Crystal & Symmetry & Case & observed & Theory & Remark & Result \\
\hline
orthorhombic iron disilicide & - & under 2 GPa pressure & FeSi2 (Cmce) at ambient pressure: volume 12.54 Å³/atom (diffraction) & PBEsol & - & average volume per atom 12 Å³ per atom \\
Ba$_2$SeH$_2$ & I4/mmm & under uniaxial strain of +1.6% in the [100] direction & - & HSE06 & - & average volume per atom 24 Å³ per atom \\
FeO$_4$ & I$\bar{4}$2m & - & - & PET-OMat-S+D3(BJ) (machine-learned potential) & - & bulk modulus K 8 GPa \\
CeIrGe3 & I4mm & - & a = 4.401 Å (BaNiSn3 type) & PBEsol & - & a-axis length 4.371 angstrom; lattice constant c 9.962 angstrom; mass density 9.601 g/cc; mean NN distance 2.556 angstrom \\
RhCo$_3$ & P$\bar{6}$m2 & - & - & WC & - & magnetic moment per atom 1.4 μ_B/atom \\
Cr$_3$AgO$_8$ & C2/m & - & - & r2SCAN & - & max. atomic spin moment m$_s$ 2.631 μB \\
Pt$_2$FeCo & Imm2 & - & - & SevenNet-0 (machine-learned potential) & - & average volume per atom 14 Å³ per atom \\
Cd3Sn2Se2Te3 & C2/m & +0.75% biaxial strain in the (001) plane & - & r2SCAN & - & average volume per atom 28 Å³ per atom \\
Ag$_2$SnWO$_6$ & R3 & - & - & CHGNet 0.3.0+D3(BJ) (machine-learned potential) & - & average volume per atom 14 Å³ per atom \\
elemental iron & Fm$\bar{3}$m & under uniaxial strain of +1% in the [111] direction & - & EAM (force field) & - & E$_{strain}$ 0.084 meV per atom; σ (uniaxial, tension positive) 0.193 GPa \\
ZrNiSi$_3$ & P2/m & - & - & PBEsol & - & average volume per atom 15 Å³ per atom \\
HfZrNi$_2$Au & Cmmm & biaxial ε$_∥$ = +2%, (001) plane & - & revTPSS & doubtful & DOS within ~0.2 eV of E$_F$ 0.606 states/eV per atom \\
C$_4$H$_{10}$N$_2$S$_4$ & P2$_1$/c & - & - & LDA & - & m$_e$* 1.33 m0 \\
indium pyrosilicate & C2/m & (010)-plane biaxial strain: -4.5%, cell clamped out of plane & - & HSE06 & - & computed band gap 5.4 eV \\
Mg$_4$La$_4$BiSb$_3$O$_2$ & Amm2 & - & - & optB86b-vdW & - & DOS within ~0.4 eV of E$_F$ 0.475 states/eV per atom \\
MgAl3 & I4/mmm & on the lattice of VAl3 & - & MS-B86bl & - & computed band gap 0.0 eV \\
TiPtGeSi & Pmn2$_1$ & - & - & MS2 & doubtful: it includes the strain energy of another functional's geometry & ΔE$_f$ -0.4 eV per atom \\
ScGe3 & P63/mmc & - & - & PBEsol & doubtful & DOS within ~0.2 eV of E$_F$ 0.531 states/eV per atom \\
Sc$_2$In$_2$BN$_5$ & R3m & - & - & TASK & - & m$_e$* 0.38 m0 \\
strontium titanium trioxide & R3m & - & - & PBEsol & - & total-energy difference E − E_P4mm -0.05 meV per atom \\
NiRhF6 & R-3 & - & - & LDA & - & magnetic moment per atom 0.4 μ_B/atom \\
Sb$_4$N$_6$O & Pnnm & - & - & r2SCAN & - & m$_e$* 0.28 m0 \\
Au3Cu7 & C2/m & -1.2% uniaxial strain along [100] & - & HISS & - & computed band gap 0.0 eV \\
BiGaO3 & R-3c & - & - & MS0 & - & computed minimum vertical band gap 2.691 eV \\